tetragonal Ag4Au4Pd (I4/mmm), (001) facet, 4.0 Å film by DFT (r2SCAN) => work function 4.87 eV
LaVO4 (P4/nbm), (100) surface, 5.7 Å film by HISS => theoretical energy band gap 5.67 eV; vs observed: bulk LaVO4 (monoclinic monazite, P21/c): band gap = 3.5 eV (powder)
trigonal BaCaLi2P2 (P-3m1), (11-20) facet, 8.8 Å film by hybrid DFT (HSE06) => E_surf 0.70 J/m2
alpha-PbO2-type GeO2, selenium on the germanium site, 1 in 8 by hybrid DFT (HSE06) => substitution energy E_sub 5.29 eV